First-principles data

Q: What does GGA-PBEsol give for a 2D sheet of Ge3Si3P4As2 (+4% biaxial strain in its plane)?
A: The mean distance to the nearest neighbour is 2.350 Å, the height between the outermost atoms is 4.821 Å, the shortest distance from Si to its first shell of neighbours is 2.283 Å and the longest distance from Si to its first shell of neighbours is 2.491 Å.

Q: What does LDA give for Zr3Mo3GaSn intermetallic [R3, no. 146] (+1.5% uniaxial strain along [1-100])?
A: The theoretical band gap is 0.00 eV.

Task: estimate the MACE-MPA-0 (machine-learned potential) result for SiO2 [Cm, no. 8].
Answer: energy of formation -2.97 eV/atom
As measured, SiO2 (alpha, P3121) has a formation enthalpy of -3.1471 eV/atom (298 K).

Q: What does vdW-DF2 give for Ag2NiGe [P3m1] (at 5 GPa)?
A: The volume is 16.9 Å³/atom.

Q: What does MACE-MPA-0 (machine-learned potential) give for the magnesium copper zinc oxide Mg2CuZnO4 [Amm2, no. 38]?
A: The lowest optical phonon at the zone centre (negative if imaginary) is 59.53 cm⁻¹.

Task: estimate the GFN1-xTB (tight binding) result for GeSi9 [R3m, no. 160] (-1.5% biaxial strain in the (0001) plane).
Answer: theoretical band gap 0.38 eV

Task: estimate the PBE+D3 result for In2AlGaP3As [Pmm2, no. 25].
Answer: theoretical smallest direct gap 0.812 eV

Q: What does HSE06@PBE give for the indium aluminum gallium phosphide In3AlGa2P6 [P31m, no. 157]?
A: The theoretical band gap is 1.55 eV.

Task: estimate the LDA result for Nb4CN2 [I4/mmm, no. 139].
Answer: density of states within about 0.2 eV of the Fermi level 0.472 states/eV per atom

Task: estimate the GGA-PBEsol result for WMoS2Se2 [P-3m1, no. 164] (+1% uniaxial strain along [1-100], other dimensions held).
Answer: hole mass (harmonic mean over directions) 1.039 m_e

Q: What does MACE-MPA-0 (machine-learned potential) give for GeSn2N4 [P21/m, no. 11]?
A: The shear modulus (Hill average) is 34.72 GPa, the Young's modulus (Hill average) is 96.16 GPa, the Poisson's ratio (Hill average) is 0.385, the Vickers hardness (empirical estimate) is 5.243 GPa, the longitudinal speed of sound in a polycrystal is 5.756 km/s and the transverse speed of sound in a polycrystal is 2.491 km/s.

Task: estimate the revPBE+D3(BJ) result for the potassium sodium silver chloride K4NaAgCl6 [Cmmm, no. 65] (+3.38% shear strain between [010] and [001]).
Answer: mean electron mass 0.54 m_e

Q: What does LDA give for Al2PSb [R-3m, no. 166]?
A: The volume is 18.9 Å³/atom.

Task: estimate the rev-vdW-DF2 result for GeBiSb3Te7 [P3m1, no. 156] (+2% biaxial strain in the (0001) plane).
Answer: strain normal to the (0001) plane -2.174 %

Q: What does r²SCAN give for GeSi5 [I-4m2, no. 119]?
A: The theoretical smallest direct gap is 0.789 eV.

Q: What does GGA-PBE give for wurtzite SnC (+0.75% biaxial strain in the (0001) plane)?
A: The strain normal to the (0001) plane is -0.231 %.

Q: What does GLLB-SC give for In3Ga3S2Se4 [Cm, no. 8] (-3% uniaxial strain along [100])?
A: The hole mass (harmonic mean over directions) is 0.296 m_e.

Task: estimate the SCAN result for the tin lead silicide Sn2Pb5Si [R3m, no. 160].
Answer: energy of formation 0.18 eV/atom

Q: What does PBE+U give for Mn2SiMoO7 [Cm, no. 8]?
A: The theoretical band gap is 0.96 eV.

Q: What does EAM (force field) give for TiCo2 intermetallic [Fd-3m, no. 227] (on the lattice of ZrCo2) (remark: without LO-TO splitting)?
A: The top optical phonon is 372 cm-1.

Task: estimate the WC result for the lead titanium niobium oxide Pb2TiNbO6 [Pmm2, no. 25] (remark: doubtful: it includes the strain energy of another functional's geometry).
Answer: energy of formation -2.23 eV/atom

Q: What does LDA give for the platinum nickel silicide PtNi3Si4 [Pm, no. 6] (remark: doubtful: it includes the strain energy of another functional's geometry)?
A: The energy of formation is -0.60 eV/atom.

Q: What does GGA-PBEsol give for a 2D sheet of bismuth titanium telluride Bi3TiTe6 (remark: doubtful: the average over energy may be far from the value at the Fermi level itself, and can even change the other way)?
A: The spin polarisation near the Fermi level is 93.81 %.

Task: estimate the GGA-PBE result for Cr3PtN [Pm-3m] (+1.2% biaxial strain in the (111) plane).
Answer: lattice constant a 3.857 Å, density 10.56 g/cm³, mean distance to the nearest neighbour 2.085 Å, shortest distance from N to its first shell of neighbours 1.929 Å, longest distance from N to its first shell of neighbours 1.929 Å and strain normal to the (111) plane -0.891 %
As measured, unstrained Cr3PtN (Pm-3m) has a = 3.879 Å (experimental column of Table 9.1).